Calculated properties

MACE-MPA-0 (machine-learned potential) run on AlNSc2 (P63/mmc, no. 194) finished: incompressibility = 91 GPa
DFT-HSE06 run on Pt2Ta (Immm, no. 71) (remark: without LO-TO splitting) finished: highest-frequency Γ mode without LO–TO splitting = 175 1/cm
DFT-PBEsol run on BaIn2Se4 (I422, no. 97) finished: incompressibility = 28 GPa
N12 run on In (indium metal) (Cmcm, no. 63) finished: electronic density of states near the Fermi level (within about 0.4 eV) = 0.468 states/eV per atom, Drude ħω_p (rms average over x, y and z) = 10.16 eV, ρ0λ averaged over transport directions = 7.271 10⁻¹⁶ Ω m² [experimental value: In (I4/mmm): plasma energy 10.9 eV (unrestricted Drude plus two-Lorentz fit)]
DFT-r2SCAN run on GaAl3Sb3As (R3m) finished: mean atomic volume = 27.6 Å³ per atom
vdW-DF-cx run on GaLi2Mg (Fm-3m, no. 225) finished: mean atomic volume = 17.0 Å³ per atom
OFR2 run on WRuCoNi (Pmmm) finished: electronic density of states near the Fermi level (within about 0.2 eV) = 0.584 states/eV per atom, average Fermi velocity = 3.322 10⁵ m/s, spin polarization near the Fermi level = -11.50 %, maximum local spin moment = 0.768 Bohr magnetons
v2-sregTM run on TaCo2Ga (Fm-3m), -3.6% biaxial strain in the (001) plane, other dimensions held finished: net spin moment = 0.50 μB/atom
HSE12s run on Pt2ScZn (I4/mmm, no. 139) finished: theoretical band-gap energy = 0.00 eV
DFT-HSE06 run on TaV2Mn (Immm) finished: lowest zone-center optical phonon frequency (negative if imaginary) = 173.2 1/cm
revTPSS run on IrLaNaSr2 (P4/mmm, no. 123), using the Sr2CaLaIr cell parameters finished: electronic density of states near the Fermi level (within about 0.2 eV) = 0.609 states/eV per atom
DFT-PBEsol run on AsS3Sc (R3c, no. 161) finished: stiffness matrix element C13 = 12.25 GPa, stiffness matrix element C33 = 34.64 GPa, stiffness matrix element C44 = 19.92 GPa, Poisson's ratio νH in the Hill approximation = 0.220, polycrystalline P-wave velocity = 3.811 km/s, polycrystalline transverse sound velocity = 2.282 km/s
DFT-PBEsol run on rhombohedral barium bismuth oxide, under uniaxial strain of +1.6% in the [0001] direction finished: total energy per atom referenced to zero strain = 1.578 meV per atom, uniaxial stress σ (positive in tension) = 1.891 GPa
DFT-PBEsol run on CuGaNi2 (I4/mmm, no. 139) finished: stiffness matrix element C13 = 173.0 GPa, stiffness matrix element C33 = 232.2 GPa, stiffness matrix element C44 = 122.3 GPa, Poisson's ratio νH in the Hill approximation = 0.325, polycrystalline P-wave velocity = 5.637 km/s, polycrystalline transverse sound velocity = 2.871 km/s
PET-OMAD-S (machine-learned potential) run on Ta2Si (ditantalum silicide) (I4/mcm, no. 140), +1.2% biaxial strain parallel to (110) finished: total energy per atom referenced to zero strain = 4.618 meV per atom, direction-averaged in-plane stress σip (positive for tension) = 3.819 GPa
DFT-PBEsol run on Al3As2Sb (P63mc, no. 186) finished: mean atomic volume = 24.8 Å³ per atom
DFT-PBEsol run on AuPd2 (I4/mmm, no. 139) (remark: without LO-TO splitting) finished: highest-frequency Γ mode without LO–TO splitting = 196 1/cm
DFT-r2SCAN run on Br3CsK2 (P-3m1, no. 164) finished: effective mass of electrons = 0.39 m_0
DFT-r2SCAN run on NaKSeO4 (I-4) finished: mean atomic volume = 20.4 Å³ per atom
MACE-MPA-0 (machine-learned potential) run on Cd3Zn2S4Se (R3m) (remark: without LO-TO splitting) finished: highest-frequency Γ mode without LO–TO splitting = 306 1/cm
DFT-r2SCAN run on orthorhombic tungsten monoboride, under uniaxial strain of +1% in the [001] direction finished: lowest zone-center optical phonon frequency (negative if imaginary) = 159.2 1/cm
DFT-r2SCAN run on La2SbSe (R-3m, no. 166) finished: formation energy from the elements = -1.90 eV/atom
PET-OMAD-S (machine-learned potential) run on NiRh3Si8 (Pm-3m, no. 221) finished: incompressibility = 161 GPa
DFT-r2SCAN run on CuSi (Pm-3m, no. 221) finished: mean atomic volume = 13.2 Å³ per atom